Simulation summary

At the LDA level, an Ag_{Ca} center in a sheet of CaMgSbI (site fraction 1/8) (remark: doubtful) shows a vacuum work function of 6.11 eV. According to PBEsol, a (100)-oriented Ir3Zn surface (space group Imm2) (5.4 Å thin film) has a vacuum work function of 4.97 eV. At the r²SCAN level, a Sn_{P} center (next to 3 Al and 1 In) in InAl7P2As6 (space group R3m) (site fraction 1/6) shows a cell parameter a of 4.039 Å, a c-axis lattice parameter of 79.09 Å, a mean distance between the dopant and its 4 nearest neighbours of 2.656 Å and a relative variation of the volume per atom of 1.605 %. According to HSE06, a (110)-oriented ordered Mg0.5Zn0.5Ag surface (space group Fm-3m) (11.3 Å thin film) has a vacuum work function of 4.28 eV. At the HSE06 level, RbMgBO3 (space group P213) shows a calculated largest eigenvalue gap in the neighborhood of the Fermi level of 6.147 eV and a calculated energy of the lowest unoccupied state relative to the highest occupied state of 6.147 eV. According to PBEsol, HfAlC2 (space group P4/mmm) has a density of electronic states g(E) within roughly 0.2 eV on either side of the Fermi level of 0.601 states/eV per atom, an average v_F of 4.382 10⁵ m/s, a G_H of 113.0 GPa, a Young's modulus E in the Hill approximation of 286.9 GPa, an elastic stiffness c11 of 384.5 GPa and an elastic stiffness c12 of 144.8 GPa. At the HSE06 level, Nb4InC2P (space group P-6m2) shows a density of electronic states g(E) within roughly 0.2 eV on either side of the Fermi level of 0.370 states/eV per atom. According to r²SCAN, a neutral In_{i} center in Cu2InAlO4 (space group Pmma) (simulation box of 32 atoms) has a largest displacement magnitude among host-lattice atoms of 2.011 Å. At the TPSS level, MgCdSeTe (space group I212121) shows a ΔH_f of -0.80 eV atom⁻¹. According to r²SCAN+SOC, a (001)-oriented ZrTa5Ru6 surface (space group P2/m) (13.6 Å thin film) has a density of electronic states g(E) within roughly 0.2 eV on either side of the Fermi level of 0.640 states/eV per atom. At the LDA level, Mg substituting for Al (site 2 of 3) in GaAl3N4 (space group P21) (1 in 12) shows a calculated largest eigenvalue gap in the neighborhood of the Fermi level of 3.519 eV and a calculated energy of the lowest unoccupied state relative to the highest occupied state of 0.000 eV. As measured, Al0.75Ga0.25N (alloy, wurtzite, P63mc) has a band gap of 5.25 eV (film, 300 K, deep-UV photoluminescence). At the PBEsol+DMFT level, a Cl_{P} center in V3P (space group Pm-3n) (site fraction 1/8) shows a largest persistent d-electron local moment in the paramagnet of 0.118 μ_B and a maximum equal-time d-shell moment of 1.855 μ_B. At the r²SCAN level, P substituting for S (site 1 of 6) in PbCd5S6 (space group Pm) (1 in 12) shows a largest atomic spin magnetic moment of 0.141 μ_B. At the r²SCAN0 level, a Mn_{In} center in beta-InSe (site fraction 1/16) shows a calculated largest eigenvalue gap in the neighborhood of the Fermi level of 0.881 eV, a calculated energy of the lowest unoccupied state relative to the highest occupied state of 0.745 eV, a M_tot per cell of 4 μ_B and a largest atomic spin magnetic moment of 4.408 μ_B. Experiment gives undoped InSe (P63/mmc) a band gap of 1.28 eV. According to PBEsol, Bi3As2Se2 (space group P-1) has a density of electronic states g(E) within roughly 0.4 eV on either side of the Fermi level of 0.315 states/eV per atom. At the HSE06 level, a Eu_{Ba} center in Ba2ScRuO6 (space group Fm-3m) (site fraction 1/6) (remark: not the ground state) shows a substitution energy E_sub of 0.15 eV.